First-principles data

## Ba2TiNbO6 (barium titanium niobium oxide) (P4/mmm)
HSE06 results
computed energy gap: 0.00 eV

## Zr4RuRh intermetallic (P4/mmm), neutral Zr on the Rh site (Zr_{Rh}), 24-atom supercell
AM05 results
electronic density of states near the Fermi level (within about 0.4 eV): 1.029 states/eV per atom

## BaSr3O4 (Amm2)
HSE06 results
computed energy gap: 3.36 eV

## In2TeMoO8(010) (Cmmm), t_film = 10.4 Å
r2SCAN results
mean NN distance: 1.986 Å
extent of the slab's atomic coordinates along the surface normal: 9.274 Å

## Ba2Pt6AlP (barium platinum aluminum phosphide) (R-3m), neutral Al on the Pt site (Al_{Pt}), 30-atom supercell
r2SCAN results
mean outward relaxation of the nearest neighbours around the defect: -0.040 Å
largest displacement of a host atom: 0.288 Å

## Ag2TeSe4 (Pbam)
LDA results
electronic density of states near the Fermi level (within about 0.4 eV): 0.429 states/eV per atom

## Li2PtO3 (lithium platinum oxide) (C2/m)
HSE06 results
computed widest band gap in the vicinity of the Fermi level: 3.808 eV
computed energy gap between occupied and unoccupied states: 3.808 eV
experiment: band gap 2.3 eV (UV-visible reflectance)

## KNa2YI6 (potassium sodium yttrium iodide) (R3)
revM11 results
computed widest band gap in the vicinity of the Fermi level: 9.184 eV
computed energy gap between occupied and unoccupied states: 9.184 eV

## YFe4P12 (Im-3)
HSE06 results
electronic density of states near the Fermi level (within about 0.4 eV): 0.173 states/eV per atom
Hill shear modulus: 127.0 GPa
polycrystalline Young's modulus (Hill): 305.5 GPa
stiffness matrix element C11: 350.8 GPa
stiffness matrix element C12: 81.75 GPa
stiffness matrix element C44: 122.2 GPa

## V2WMoSi8 (P2/m), Hf substituting for V (site 2 of 2), 1 in 4
HSE12s+SOC results
electronic density of states near the Fermi level (within about 0.4 eV): 0.244 states/eV per atom

## Ta3MoSi2 (tantalum molybdenum silicide) (Fmm2), (110) facet, t_film = 6.5 Å
HSE12s+SOC results
E_vac − EF: 4.14 eV

## MoPt4 intermetallic (I4/mmm), (110) facet, t_film = 3.9 Å
PBEsol results
electronic density of states near the Fermi level (within about 0.2 eV): 1.446 states/eV per atom

## Pt2Co5Al7 intermetallic (P2/m)
HSE06 results
computed energy gap: 0.00 eV

## β-TeI (C2/m), sheet, 1 layer
vdW-DF3-opt1 results
ionisation energy: 5.96 eV

## Mg4SnSe2STe2 (Pm)
r2SCAN results
hole effective mass mh* harmonically averaged over directions: 0.633 m_0
median photon energy of the optical transitions: 4.372 eV
energy relative to the composition-weighted average of Mg4SnS3Te2 and Mg4SnSe3Te2 in their R3m forms: 3.827 meV atom⁻¹

## La5RuTe4 (lanthanum ruthenium telluride) (I4/m), (001) facet, t_film = 9.6 Å
r2SCAN+SOC results
E_vac − EF: 3.24 eV